crystal & space group & case & experiment & method & bulk modulus [GPa] \\
\hline
cubic LaZn & Pm-3m & - & - & DFT (PBEsol) & 53 \\
cubic YPtBi & F-43m & - & - & PET-OMAD-S (machine-learned potential) & 91 \\
tetragonal ordered Cd$_{0.5}$Hg$_{0.5}$Se & P-4m2 & - & - & DFT-LDA & 58 \\
Cu3Au-type TaIr$_3$ & - & - & - & DFT (PBEsol) & 357 \\
cubic HfOs & Pm-3m & - & - & AM05 & 245 \\
tetragonal InAl$_2$PAs$_2$ & I-4m2 & - & - & PET-OMat-S+D3(BJ) (machine-learned potential) & 71 \\
TiRuNiSi2 & I-4m2 & - & - & DFT (PBEsol) & 191 \\
La2PSe & P4/mmm & - & - & DFT (PBEsol) & 80 \\
rhombohedral NiGa & R-3m & - & - & PET-OMAD-S (machine-learned potential) & 153 \\
4H-ZnS & - & started as P63mc & ZnS (F-43m): bulk modulus 77.1 GPa & PET-OMAD-S (machine-learned potential) & 76 \\
rhombohedral MgGeN$_2$ & R-3m & - & - & PET-MAD-S 1.6+D3(BJ) (machine-learned potential) & 216 \\
cubic Cu & Fm-3m & - & bulk modulus 139 GPa (fcc, synchrotron powder XRD under pressure) & MACE-MPA-0 (machine-learned potential) & 131 \\
cubic ZrAl$_3$ & Pm-3m & on the lattice of ZrIr3 & - & r2SCAN meta-GGA & 160 \\
V & Im-3m & - & bulk modulus 155.6 GPa (cubic, single crystal, 300 K, from single-crystal elastic constants) & DFT (PBEsol) & 198 \\
tetragonal SiSe$_2$ & P4$_1$2$_1$2 & - & - & DFT (PBEsol) & 22 \\
orthorhombic SrPb & Cmcm & - & - & PET-OMAD-S (machine-learned potential) & 27 \\
xenotime-type ScAsO$_4$ & - & - & - & PET-OMAD-S (machine-learned potential) & 148 \\
trigonal HgMg$_2$S$_3$ & P3m1 & - & - & DFT (PBEsol) & 59 \\
cubic LiH & Fm-3m & - & bulk modulus 34.8 GPa (polycrystal, 298 K, isothermal, 7Li isotope, Born-Mayer fit, static compression) & DFT (PBE) & 36 \\
trigonal HfNbN & P3m1 & - & - & DFT (PBEsol) & 226 \\
trigonal NbMoCN & P3m1 & - & - & DFT (PBEsol) & 348 \\
tetragonal In$_2$AlSbAs$_2$ & I-4m2 & - & - & PET-OMAD-S (machine-learned potential) & 51 \\
tetragonal Ta$_2$RuPt & I4/mmm & - & - & PET-OMAD-S (machine-learned potential) & 254 \\
CuAu-I Ga$_{0.5}$Al$_{0.5}$As & - & -2.4% uniaxial strain along [001] & - & DFT (PBEsol) & 73 \\
trigonal IrRhAl$_2$ & P3m1 & - & - & r2SCAN meta-GGA & 176 \\
TiIrAl2 & I-4m2 & - & - & DFT (PBEsol) & 175 \\
tetragonal CoAl$_3$ & P4/mmm & - & - & PET-OMAD-S (machine-learned potential) & 108 \\
cubic Mo & Im-3m & - & bulk modulus 267 GPa (isothermal, pressure derivative fixed from ultrasonics, diamond anvil cell XRD) & PET-OMAD-S (machine-learned potential) & 259 \\
Sr2TeSe & P4/mmm & - & - & DFT (PBEsol) & 40 \\
tetragonal ordered Ba$_{0.5}$Sr$_{0.5}$Cl$_2$ & P4/mmm & - & - & PET-OMAD-S (machine-learned potential) & 36 \\
BaAgSb & P63/mmc & - & - & DFT (PBEsol) & 46 \\
cubic CuRh$_3$ & Pm-3m & - & - & DFT (PBE) & 217 \\